Computed values

| crystal | symmetry | system | theory | remark | result | lab value |
|---|---|---|---|---|---|---|
| NiMgZn2 | P4/mmm | in the unit cell of NiHgZn2 | PBE | doubtful | average vF 5.639 10⁵ m/s | - |
| Mn2SSe | P-6m2 | 20 GPa | PBE | - | average vF 2.674 10⁵ m/s; maximum local spin moment 2.077 μ_B | - |
| B19 WIr | - | - | PBE | doubtful | average vF 5.531 10⁵ m/s | - |
| NbIr | Pmma | in the unit cell of WIr | PBE | doubtful | average vF 4.410 10⁵ m/s | - |
| EuSiN2 | P3m1 | - | SCAN | - | average vF 1.284 10⁵ m/s; maximum local spin moment 6.618 μ_B | - |
| L12 Ag3In | - | uniaxial [001] strain of +1% | PBE | - | average vF 11.78 10⁵ m/s | - |
| α-manganese telluride | - | - | PBE+rVV10L | - | average vF 2.869 10⁵ m/s; maximum local spin moment 3.941 μ_B | ordered moment = 4.35 μB (single crystal, for Mn, single-crystal neutron diffraction at 90 K) |
| InAlC | F-43m | - | r²SCAN+SOC | doubtful | average vF 11.32 10⁵ m/s | - |
| InGaNAs | P3m1 | - | PBE | doubtful | average vF 3.498 10⁵ m/s | - |
| LaIn3 | Pm-3m | - | SCAN | doubtful | average vF 6.308 10⁵ m/s | - |
| δ-AuSn | P63/mmc | (11-20) in-plane biaxial strain of -4.5% | SCAN | doubtful | average vF 10.71 10⁵ m/s | - |
| PtMn2 | Immm | - | PBE | not the ground state | average vF 3.072 10⁵ m/s; maximum local spin moment 3.612 μ_B | - |
| PbSn | R-3m | started as CuPt type | WC | doubtful | average vF 13.31 10⁵ m/s | - |
| RuPt2Ni | P4/mmm | uniaxial [110] strain of -1.2% | PBE | doubtful | average vF 2.636 10⁵ m/s | - |
| TlInNP | R3m | 3 GPa | LDA | doubtful | average vF 4.197 10⁵ m/s | - |
| ZrHfN2 | P-6m2 | - | r²SCAN+rVV10 | doubtful | average vF 4.854 10⁵ m/s | - |
| CoFe | P21/m | - | PBEsol | doubtful | average vF 3.126 10⁵ m/s | - |
| L12 TiPd3 | - | - | r²SCAN+rVV10 | - | average vF 2.717 10⁵ m/s | - |
| Au3Cd | Pm-3m | - | optB88-vdW | doubtful | average vF 11.82 10⁵ m/s | - |
| hcp tin | - | 4.5 GPa | LDA | doubtful | average vF 12.91 10⁵ m/s | - |
| niobium arsenide | P63mc | - | PW91 | - | average vF 1.978 10⁵ m/s | - |
| D022 ZrAl3 | I4/mmm | on the lattice of ZrGa3 | PBEsol | doubtful | average vF 6.397 10⁵ m/s; basal-plane Drude plasma energy ħω_p 4.842 eV | - |
| B2 cobalt aluminide | - | 2.5 GPa | r2SCAN | doubtful | average vF 3.028 10⁵ m/s | - |
| Ru2GeSi | P4/mmm | (110) in-plane biaxial strain of -1% | revTPSS | doubtful | average vF 7.827 10⁵ m/s | - |